Simulation summary

Within rev-vdW-DF2, 1T-platinum(IV) selenide is found to have a volume of 21.2 Å^3/atom. In experiments on it, the volume is 20.18 Å³/atom (diffraction). Mn$_2$SbPb [P$\bar{6}$m2] (ε$_{biax}$ = +2% in the (0001) plane, all other strains zero) was studied in DFT-PBEsol, where its near-Fermi-level density of states (DOS, window half-width ≈ 0.2 eV) equals 0.509 states/eV per atom, its mean magnitude of the group velocity on the Fermi surface equals 5.185 10⁵ m/s, its degree of spin polarisation around E$_F$ equals -7.73 % and its maximum site-projected spin moment equals 3.587 μB.